{"compound": "ScGaO3", "space_group": "Pm-3m, no. 221", "method": "GGA-PBE", "K0 [GPa]": 185}
{"compound": "α-LiBO2", "system": "-0.75% uniaxial strain along [001]", "method": "HSE06@PBE", "theoretical lowest direct bandgap [eV]": 7.511, "lab value": "unstrained LiBO2 (P21/c): optical gap 7.56 eV (vacuum-UV transmission cutoff)"}
{"compound": "Nb4AsP3", "space_group": "Cm, no. 8", "method": "GGA-PBEsol", "cell volume per atom [Å³/atom]": 15.9}
{"compound": "NiAs-type MoN", "system": "+4.5% uniaxial strain along [11-20]", "method": "revTPSS", "density of states within about 0.2 eV of the Fermi energy [states/eV per atom]": 0.481, "Fermi velocity averaged over the Fermi surface [10⁵ m/s]": 6.708}
{"compound": "Cr3Ge", "space_group": "Pm-3m", "method": "r²SCAN", "density of states within about 0.2 eV of the Fermi energy [states/eV per atom]": 1.113, "Fermi velocity averaged over the Fermi surface [10⁵ m/s]": 2.767}
{"compound": "Ca2RuNbO6", "space_group": "P4/mmm, no. 123", "system": "at 1.5 GPa", "method": "GGA-PBEsol", "total magnetic moment per atom [μB per atom]": 0.02}
{"compound": "SmCe", "space_group": "P4/mmm, no. 123", "method": "PET-OMat-S (machine-learned potential)", "ΔEf [eV atom⁻¹]": 0.10}
{"compound": "Ga3AlAsSb3", "space_group": "P3m1, no. 156", "method": "GGA-PBE", "length of lattice vector a [Å]": 4.309, "lattice parameter c [Å]": 14.20, "density [g/cm³]": 4.918, "average nearest-neighbor distance [Å]": 2.616}